- KIrTe2 in R-3m: DFT (PBE) theoretical band gap 0.8 eV
- LiScBr2 in P6_3/mmc: HSE06 hybrid DFT theoretical band gap 0.6 eV
- BaZr2SnSe6 in P2_1/m: HSE06+D3 theoretical band gap 0.8 eV
- LuYBr6 in R-3: r²SCAN+rVV10 theoretical band gap 4.0 eV
- BaHgSe2 in Amm2: HSE06 hybrid DFT theoretical band gap 2.0 eV [lab value: BaHgSe2 (Pmc21): band gap = 1.56 eV (optical diffuse reflectance spectroscopy)]
- KInS2 in I4/mcm: HSEsol theoretical band gap 3.2 eV
- Sr3Yb2F10 in I4/mmm: HSE06 hybrid DFT theoretical band gap 2.1 eV
- Ti2NbCu in P4/mmm: r²SCAN+rVV10 theoretical band gap 0.0 eV
- PtSbAs in P213: HSE06 hybrid DFT theoretical band gap 0.3 eV
- K2Be2MnS4 in C2/c: r2SCAN meta-GGA theoretical band gap 3.0 eV
- K6Mg5(CO3)8 in R-3: r²SCAN+rVV10 theoretical band gap 5.0 eV
- CsSrLaWO6 in F-43m: r2SCAN meta-GGA theoretical band gap 3.0 eV
- Cs2PbHgF6 in Fm-3m: evGW0 theoretical band gap 4.4 eV
- OsPS in P2_1/c: HSE06 hybrid DFT theoretical band gap 1.7 eV
- SbF3 in Pnma: HSE06 hybrid DFT theoretical band gap 5.8 eV [lab value: SbF3 (Ama2): optical gap = 4.3 eV (UV-vis-NIR absorption edge)]
- ZnMo3Se4 in P1: HSE06 hybrid DFT theoretical band gap 1.4 eV